DFT results

When Sc3In3GaN7 (R3m) (ε_biax = +1.5% in the (0001) plane) is calculated with PBEsol, the strain normal to the (0001) plane is -0.750 %. We ran PBEsol on Sn3GeSi2N8 (Pm) (ε_biax = +3% in the (001) plane) and found that its theoretical smallest direct gap is 1.219 eV. We ran PBE on olivine lithium cobalt phosphate and found that its longest distance from Co to its first shell of neighbours is 2.307 Å. When PbZnTe2 (P63mc) is calculated with LDA, the lowest optical phonon at the zone centre (negative if imaginary) is 19.04 cm⁻¹. We ran r2SCAN+rVV10 on TaVN2 (P4/mmm) (P = 5 GPa) and found that its density of states within about 0.2 eV of the Fermi level is 0.686 states/eV per atom and its mean Fermi velocity is 4.944 10⁵ m/s. We ran r2SCAN on lithia (Pn-3m) (remark: doubtful: the cell is unstable against strain in DFT) and found that its elastic constant C11 is 47.97 GPa, its elastic constant C12 is 57.31 GPa and its elastic constant C44 is 34.96 GPa. We ran r2SCAN on WMo2 (P-3m1) (uniaxial strain ε = +3% along [0001]) and found that its lowest optical phonon at the zone centre (negative if imaginary) is 187.0 cm⁻¹. When Bi5SbSe4Te5 (P3m1) is calculated with HSE06@PBE, the theoretical band gap is 0.75 eV. We ran LDA on CdZn5Te6 (C222) and found that its mean electron effective mass is 0.05 m_e. We ran PBE on wurtzite ZnSe (P63mc) and found that its volume is 23.5 Å³/atom. In the lab, it shows a volume of 22.39 Å³/atom (diffraction). When PtMoS4 (P-3m1) is calculated with rev-vdW-DF2, the volume is 18.3 Å³/atom. When tetragonal SrHfO3 (I4/mcm) is calculated with HSE06, the theoretical band gap is 5.57 eV. Experimentally, SrHfO3 (cubic perovskite, Pm-3m) has a band gap of 6.1 eV. When Mg2LaTaO6 (R-3) is calculated with MACE-MPA-0+D3(BJ) (machine-learned potential), the shear modulus (Hill average) is 77.04 GPa, the Young's modulus (Hill average) is 197.6 GPa, the elastic constant C11 is 272.1 GPa, the elastic constant C12 is 115.0 GPa, the elastic constant C13 is 85.11 GPa and the elastic constant C33 is 250.6 GPa. We ran LDA on CuZnO2 (Pmma) (remark: doubtful: it includes the strain energy of another functional's geometry) and found that its formation energy is -0.82 eV/atom. We ran MEAM (force field) on L10 NiFe (ε_biax = +1% in the (110) plane) and found that its energy relative to the unstrained cell is 1.444 meV/atom and its mean in-plane stress, positive in tension is 2.001 GPa. We ran PBE on Mg5CdO6 (C2/m) and found that its density is 4.423 g/cm³, its mean distance to the nearest neighbour is 2.129 Å, its lattice constant a is 16.03 Å, its lattice constant b is 3.068 Å, its lattice constant c is 5.341 Å and its β of the conventional cell is 109.4 °. We ran PBEsol on ScInSi2O7 (C2) (ε_biax = +1% in the (010) plane) and found that its volume is 11.9 Å³/atom. We ran WC on CoAg2Cu (P-6m2) and found that its net magnetic moment is 0.45 μB/atom. We ran PBEsol on body-centered cubic tungsten and found that its volume is 15.7 Å³/atom. As measured, it has a volume of 15.85 Å³/atom (298 K, diffraction). When Li6SiWS8 (P-42m) is calculated with r2SCAN, the theoretical band gap is 0.00 eV. We ran WC on antiperovskite Co3SnC and found that its net magnetic moment is 0.31 μB/atom. When NaHZr2O5 (Cm) is calculated with r2SCAN+D3(BJ), the density is 4.152 g/cm³, the mean distance to the nearest neighbour is 1.812 Å, the lattice constant a is 17.79 Å, the lattice constant b is 3.802 Å, the lattice constant c is 3.410 Å and the β of the conventional cell is 96.73 °. We ran PBE+D3(BJ) on GaSb3Se4Te2 (R3m) and found that its theoretical band gap is 0.00 eV. When SbTe3 (R3m) is calculated with AM05, the formation energy is 0.05 eV/atom.